According to PBE+D3(BJ), wurtzite GaAs [P63mc] has a calculated E_gap of 0.42 eV. Experimentally, GaAs (F-43m) has a band gap of 1.43 eV (bulk).
At the DFT-PBEsol level, SnSe₂O₆ [Pa3̄] (uniaxial strain ∥ [001]: +1.5%) shows an energy difference ΔE with respect to the unstrained lattice of 0.233 meV per atom and an applied uniaxial stress (σ > 0 for tension) of 0.379 GPa.
According to TPSS, PdAu [R3̄m] (+3.6% biaxial (101̄0) strain at constant perpendicular cell length) (remark: doubtful) has a near-Fermi-level density of states (DOS, window half-width ≈ 0.2 eV) of 0.650 states/eV per atom.
According to DFT-PBE, MgZnSSe [P3m1] has a harmonic mean of the directional hole effective masses of 0.461 m0.
According to DFT-PBEsol, Ti₄HfCN₄ [R3m] (-2.25% biaxial (0001) strain at constant perpendicular cell length) has an average distance from each atom to its closest neighbor of 2.102 Å, a minimum distance from Hf to its nearest neighbors of 2.168 Å and a longest Hf bond length in the first coordination shell of 2.175 Å.
At the DFT-PBE level, TiO₂ [Fd3̄m] (biaxial ε∥ = +0.75%, (001) plane) shows a mean atomic volume of 24.9 Å³/atom. In experiments on unstrained TiO2 (P42/mnm), the volume is 10.39 Å³/atom (300 K, diffraction).
According to DFT (LDA), TiSiO₄ [P6̄m2] (uniaxial [112̄0] strain of +1%, laterally clamped) has an energy difference ΔE with respect to the unstrained lattice of 1.010 meV per atom and an applied uniaxial stress (σ > 0 for tension) of 1.581 GPa.
According to DFT-r2SCAN, LiHTa2O6 [R3] (at 10 GPa) has a mean atomic volume of 9.2 Å³/atom.